We ran r2SCAN+U on CrGaO3 [C2/m] and found that its mean atomic volume is 10.6 A^3/atom. We ran r2SCAN on NaTaN2 [R-3m] (no spin) and found that its mean atomic volume is 11.9 A^3/atom. When β-HfNBr [R-3m] is calculated with HSE06, the mean atomic volume is 20.3 A^3/atom. Measurements on HfNBr (Pmmn) find a volume of 21.12 Å³/atom (diffraction). When Rh5Co2Nb [P4/mmm] is calculated with r2SCAN, the mean atomic volume is 13.6 A^3/atom. When AuPdRh2Mn4 [Immm] is calculated with r2SCAN, the mean atomic volume is 14.6 A^3/atom. We ran r2SCAN on PtPdF8 [C2] and found that its mean atomic volume is 12.6 A^3/atom. When Fe5Mn3Ti2Sc2 [P-6m2] is calculated with r2SCAN, the mean atomic volume is 14.5 A^3/atom. When Al3Co5W2 [I4/m] is calculated with r2SCAN, the mean atomic volume is 12.4 A^3/atom. We ran r2SCAN on CoFe5B2 [C2/m] and found that its mean atomic volume is 10.0 A^3/atom. When ZnTiN2 [Pmc21] is calculated with r2SCAN, the mean atomic volume is 11.9 A^3/atom. We ran r2SCAN+rVV10 on cesium tetraiodomercurate(II) [Fd-3m] and found that its mean atomic volume is 53.6 A^3/atom. Experimentally, Cs2HgI4 (P21) has a volume of 50.80 Å³/atom (diffraction). We ran r2SCAN on MgBF4I [P4_2/mbc] and found that its mean atomic volume is 17.3 A^3/atom. We ran r2SCAN+rVV10 on Sn2Zr5Te2S10 [Cm] and found that its mean atomic volume is 25.6 A^3/atom. We ran r2SCAN on RhO2H [Pnnm] and found that its mean atomic volume is 9.2 A^3/atom. We ran r2SCAN on GdZn2 [Imma] and found that its mean atomic volume is 20.1 A^3/atom. We ran r2SCAN on Ru2ThP2 [Pnma] and found that its mean atomic volume is 16.4 A^3/atom. When TmCrO3 [Pnma] is calculated with r2SCAN, the mean atomic volume is 10.6 A^3/atom. When TcCoCl6 [P2/m] is calculated with r2SCAN+U+rVV10, the mean atomic volume is 23.2 A^3/atom. We ran PBE+U on tetragonal nickel(II) chromite and found that its mean atomic volume is 10.7 A^3/atom. When NiCr2O4 (I41/amd) is measured, the volume is 10.22 Å³/atom (200 K, diffraction). When Ir3HfB2 [P6/mmm] is calculated with PBE, the mean atomic volume is 13.0 A^3/atom. We ran r2SCAN on ThMn2Cu2 [I4/mmm] and found that its mean atomic volume is 18.0 A^3/atom. When barium sulphate [I4_1/amd] is calculated with r2SCAN, the mean atomic volume is 16.2 A^3/atom. Measurements on BaSO4 (Pnma) find a volume of 14.46 Å³/atom (diffraction). When pearl ash [Pmmn] is calculated with r2SCAN, the mean atomic volume is 17.2 A^3/atom. Measurements on K2CO3 (P21/c) find a volume of 15.66 Å³/atom (diffraction). We ran r2SCAN on OsFeBa2O6 [P6_3mc] and found that its mean atomic volume is 13.7 A^3/atom.